Crystal	Space group	Case	Theory	Remark	Theoretical band gap [eV]	measured
trigonal Cd2Hg2S3Se	P3m1	-	PBE0	-	1.3	-
HgTiO3	R-3c	-	HSE03	-	2.6	-
CsLiO	Cmcm	-	HSE06	-	2.8	-
cubic ZnSe	F-43m	using the ZnS cell parameters	GLLB-SC	-	2.9	unstrained ZnSe (F-43m): band gap = 2.67 eV (300 K, direct)
tetragonal ordered CdS0.5Se0.5	P-4m2	+3% (001) biaxial strain	PBE0@PBE	-	2.2	-
tetragonal BaSr2Ti3O9	P4/mmm	+1.6% (001) biaxial strain	HSE03	-	2.8	-
orthorhombic CsAuCuCl3	Ama2	-	HSE06	-	2.4	-
Sc4InN5	R-3m	-	optB86b-vdW	-	0.5	-
PbFCl-type CaFCl	-	+3.6% (100) biaxial strain	GW (G0W0@PBE)	-	8.3	-
trigonal Ge3N4	P31c	-	PBE	-	2.4	-
Al4SbAs3	P-43m	+0.75% biaxial strain in the (001) plane	r²SCAN	-	1.1	-
SnSSe	-	isolated sheet	RPBE	-	1.1	-
MgCdZn2Te4	Pm	-2.25% biaxial strain in the (001) plane	HSE06	-	2.0	-
orthorhombic HfSn2SiO8	Cmmm	-	PBEsol	-	2.2	-
PbZrO3	Pnma	-	HSE06@PBE	-	3.8	-
triclinic YSc2GaN4	P1	-	LAK	-	1.4	-
tetragonal Na2PtH4	I4/mmm	-	WC	-	2.1	-
HfSiO4	P-4m2	at 20 GPa	HSE06	-	4.1	HfSiO4 (amorphous) at ambient pressure: band gap = 6.0 eV
orthorhombic Al2Ni	Immm	-	PBEsol	-	0.0	-
cubic Mg2OsH6	Fm-3m	+2% (111) biaxial strain	HSE06@PBE	-	4.6	-
Ti3Cr3Al2C4	P-3m1	on the lattice of Ti3Ta3Al2C4	PBE	-	0.0	-
orthorhombic SiO2	Ima2	-	HSE06@PBE	-	7.4	SiO2 (phase not stated): band gap = 9.1 eV (298 K)
trigonal ZrSnSSe3	P3m1	+1.2% (0001) biaxial strain	HSE06@PBE	-	1.3	-
GeBi2Te4	-	isolated sheet	PBEsol	-	0.9	-
orthorhombic RbLuSeTe	Pmm2	using the CsLuSeTe cell parameters	HSE06@PBE	-	2.1	-
wurtzite ZnO	P63mc	-	PBE	-	0.7	band gap = 3.37 eV (powder, 10 K, photoluminescence)
monoclinic Ge2Si4C	Cm	under biaxial strain of -3% in the (010) plane, other dimensions fixed	GFN1-xTB (tight binding)	-	0.0	-
CsCl-type CsI	Pm-3m	-2.4% (110) biaxial strain	GW (G0W0@LDA)	-	5.5	unstrained CsI (Pm-3m): band gap = 6.4 eV (host lattice of activated phosphor)
monoclinic ordered Sn0.25Ge0.75O2	C2/m	+0.5% uniaxial strain parallel to [001]	r2SCAN+rVV10	doubtful: the cell may not be fully relaxed	2.3	-
orthorhombic TiNb4VN6	Pmm2	-	PBE	-	0.0	-
rhombohedral ordered Ga1.5Al0.5S3	R3	-	GW (G0W0@PBE)	-	2.0	-
tetragonal LaTaO4	P-4m2	-	HSE06@PBE	-	3.9	-